crystal & space group & case & functional & remark & result & observed \\
\hline
TiHf$_{2}$NbO$_{8}$ & Pmmm, No. 47 & - & SevenNet-0 (machine-learned potential) & - & average volume per atom 12.1 Å³ per atom & - \\
SnSi6Ge7 & C2 & - & vdW-DF-C09 & doubtful: it includes the strain energy of another functional's geometry & ΔH$_{f}$ 0.04 eV per atom & - \\
one-dimensional long-period superstructure PdCu3 & P4/mmm & - & MEAM (force field) & - & average volume per atom 12.0 Å³ per atom & PdCu3 (P4mm): volume = 12.61 Å³/atom (diffraction) \\
Pt$_{2}$NCl & P$\bar{4}$m2, No. 115 & -1.6% (001) biaxial strain & PBEsol & without LO-TO splitting & top zone-centre optical mode 745 cm⁻¹ & - \\
PbVOF4 & Fdd2 & - & r2SCAN & - & total magnetic moment per atom 0.14 μ_B/atom & - \\
ZrWC & Ima2, No. 46 & - & PBEsol & - & average volume per atom 13.1 Å³ per atom & - \\
SnMoSe4 & - & sheet & PBE & - & density of states N(E) averaged over approximately E$_{F}$ ± 0.2 eV 0.349 states/eV per atom & - \\
stage-1 RbC$_{8}$ & - & +2.4% [010] uniaxial strain, lateral dimensions fixed & PBE & doubtful & density of states N(E) averaged over approximately E$_{F}$ ± 0.4 eV 0.191 states/eV per atom; strain-induced change in total energy 11.72 meV atom⁻¹ & - \\